Calculated properties

L12 FePt3 [Pm-3m]
functional: BEEF-vdW
volume: 15.2 Å3/atom
measured: volume 14.42 Å³/atom (diffraction)